When ordered Pb₄Se₂.₅S₀.₅ (C2/m) is calculated with DFT (PBEsol), the density of states N(E) averaged over approximately EF ± 0.4 eV is 0.357 states/eV per atom and the formation energy referenced to the R3̄m phases of Pb₄S₃ and Pb₄Se₃ is 0.063 meV/atom.
When Sc₂MnNi₃ (P6₃/mmc) is calculated with DFT (LDA), the magnetic moment per atom is 0.42 μB per atom.
When vanadium incorporated on the Nb sublattice (site 2 of 4) in Nb₄MoCN₄ (P3m1) (substituted fraction x = 1/16) is calculated with DFT (r2SCAN), the energy of substitution is 0.35 eV.
We ran DFT (PBEsol) on V₅Mo₂ (C2/m) and found that its lowest zone-centre optic mode frequency (negative when imaginary) is 182.7 1/cm.
When a neutral Ca-on-Sn antisite defect (Ca_Sn) in CaZnSn (F4̄3m) (calculated in a cell of 24 atoms) is calculated with DFT (PBEsol), the density of states N(E) averaged over approximately EF ± 0.4 eV is 0.298 states/eV per atom.
When Al incorporated on the Zn sublattice (Al_Zn) in Y₆RhZn (C2/m) (substituted fraction x = 1/4) is calculated with r2SCAN+SOC (remark: doubtful: it includes the strain energy of another functional's geometry), the energy of substitution is 0.05 eV.
We ran DFT (r2SCAN) on IrNiCu₄Ag (Cm) and found that its mean interatomic distance between copper and its 12 nearest neighbouring atoms is 2.597 Å and its mean interatomic distance between silver and its 12 nearest neighbouring atoms is 2.695 Å.
We ran DFT (r2SCAN) on Al incorporated on the Ni sublattice (Al_Ni) in CaNi₄Ga₈ (C2/m) (substituted fraction x = 1/8) and found that its lattice parameter along the a axis is 9.988 Å, its b-axis lattice constant is 8.604 Å, its c-axis lattice parameter is 5.132 Å, its average of the 10 shortest interatomic distances from the doping site is 2.625 Å and its relative change in volume per atom is 2.529 %.
We ran DFT (r2SCAN) on the (11-20) surface of Mn4AlC2As (P-6m2) (4.4 Å film) (remark: doubtful: the cells may be in different spin or electronic states, so their differences needn't come from the stated change) and found that its magnetic moment per atom is 1.28 μB per atom.
We ran hybrid DFT (HSE06) on a CuInS₂(010) slab (Pna2₁) (7.7 Å thick) and found that its computed Eg^dir is 1.943 eV. When bulk CuInS2 (chalcopyrite, I-42d) is measured, the band gap is 1.53 eV (single crystal, 300 K, spectroscopic ellipsometry).
When a two-dimensional crystal of TiVSn₂S₈ (P2/m) (1 ML) is calculated with rVV10 (remark: doubtful: the cells may differ in a second way, such as a distortion that only some of them made, so their differences needn't come from the stated change), the vacuum work function is 6.29 eV.
We ran DFT (r2SCAN) on TaCrN (P31m) and found that its formation energy is -0.54 eV atom⁻¹.
When Au incorporated on the Pt sublattice (Au_Pt) (site 1 of 2) in Ni3Ti-type TiPt₃ (substituted fraction x = 1/24) is calculated with GAM, the density of states N(E) averaged over approximately EF ± 0.4 eV is 0.581 states/eV per atom.
We ran optB88-vdW on a PdBiTe(001) slab (P2₁3) (13.3 Å thick) and found that its density of states N(E) averaged over approximately EF ± 0.2 eV is 0.480 states/eV per atom.
When a neutral Si vacancy defect (v_Si) (9-fold site) in Zr₃MoSi₂ (Pmc2₁) (calculated in a cell of 24 atoms) is calculated with DFT (r2SCAN), the density of states N(E) averaged over approximately EF ± 0.4 eV is 0.770 states/eV per atom.
We ran OFR2 on ScTe (P6₃/mmc) and found that its density of states N(E) averaged over approximately EF ± 0.4 eV is 0.686 states/eV per atom.